DFT results

1. AlSb, (110) in-plane biaxial strain of +0.75%: HSE06 computed band-gap energy 1.74 eV; vs measured: unstrained AlSb (F-43m): band gap = 1.6 eV
2. Ba4Ag3AuSb4 (C2): HSE06 computed band-gap energy 0.45 eV
3. monoclinic CsVBr6 (C2/m), cell parameters taken from CsVCl6: optB88-vdW computed band-gap energy 0.00 eV
4. tetragonal K2HgSnSe4 (I-42m), at 4 GPa: LC-ωPBE computed band-gap energy 7.02 eV; vs measured: K2HgSnSe4 (tetragonal) at ambient pressure: band gap = 2.01 eV
5. B2PSb (P-4m2): B3PW91 computed band-gap energy 1.74 eV
6. Ti3Mo2 (R-3m), +2% biaxial strain in the (0001) plane, other dimensions held: r²SCAN computed band-gap energy 0.00 eV
7. ZrTi5C6 (P4/mmm): HSE12 computed band-gap energy 0.00 eV
8. tetragonal YLuV2Se8 (I-4): HSE06 computed band-gap energy 0.88 eV
9. trigonal Na3In2GaO6 (P-31m), +2% axial strain in the [0001] direction: DD-PBE0 computed band-gap energy 4.71 eV
10. rhombohedral LaSF (R-3m): B1WC computed band-gap energy 3.82 eV; vs measured: LaSF (P4/nmm): band gap = 2.71 eV (powder, diffuse reflectance)
11. tetragonal BeAg2SnSe4 (I-4): RS-DDH computed band-gap energy 1.31 eV
12. orthorhombic Ca3SiO (Imma): BEEF-vdW computed band-gap energy 0.27 eV; vs measured: band gap = 0.87 eV (powder, diffuse reflectance)
13. AgCuAl2 (P63mc), on the lattice of IrCuAl2: HSE12s computed band-gap energy 0.00 eV
14. half-Heusler TiPtGe (F-43m), at 12 GPa: GW (G0W0@HSE06) computed band-gap energy 1.53 eV
15. low-pressure Mg3BN3, (0001) in-plane biaxial strain of -1.5%: rVV10 computed band-gap energy 1.46 eV
16. tetragonal ordered MgTe0.5Se0.5 (P4/nmm), superlattice period 2 + 2: SOGGA11-X computed band-gap energy 3.13 eV
17. 3R graphite (C), at 3 GPa: mBJ computed band-gap energy 0.00 eV; vs measured: C (diamond, Fd-3m) at ambient pressure: band gap = 5.3 eV (298 K)
18. tetragonal BaCdAgGe2 (I-4m2): HISS+SOC computed band-gap energy 0.00 eV
19. tetragonal MgCu2Ga (P4/mmm), [100]–[001] shear strain: +2.4%: PBEsol computed band-gap energy 0.00 eV
20. LaAuOS (Cmme): RS-DDH computed band-gap energy 1.67 eV
21. monoclinic BeZn2CdSeTe3 (Pm): HSE06 computed band-gap energy 1.75 eV
22. rhombohedral Ga2O3 (R3m): B1WC computed band-gap energy 3.42 eV; vs measured: Ga2O3 (C2/m): band gap = 4.9 eV (direct)
23. monoclinic InCl2Br (C2/m): HSE06+D3 computed band-gap energy 4.35 eV
24. orthorhombic ordered Cd0.6Zn0.4Te (Imm2): HSE06 computed band-gap energy 1.69 eV; vs measured: Cd0.6Zn0.4Te (alloy, F-43m): band gap = 1.84 eV (film, 4.5 K, exciton photoluminescence plus binding energy)
25. trigonal ScAgTe2 (P3m1): HSE06 computed band-gap energy 1.30 eV
26. orthorhombic ScGaAl2N4 (Pmm2), (001) in-plane biaxial strain of -1%: LDA computed band-gap energy 2.53 eV
27. kesterite Ag2ZnSiS4: HISS computed band-gap energy 3.43 eV; vs measured: Ag2ZnSiS4 (monoclinic, Pc): band gap = 3.28 eV (direct)
28. cubic Cu3GeN (Pm-3m): r²SCAN computed band-gap energy 0.00 eV
29. rhombohedral MgInGaHfO6 (R3): RS-DDH computed band-gap energy 5.36 eV
30. rhombohedral Hf3PtS7Te (R3m): Hartree-Fock computed band-gap energy 6.52 eV
31. rhombohedral GeSe2 (R-3m): HSE12s computed band-gap energy 0.00 eV; vs measured: GeSe2 (amorphous): optical gap = 2.24 eV (298 K, approximate)
32. orthorhombic HfTi2Rh3Ni2B (Amm2): PBEsol computed band-gap energy 0.00 eV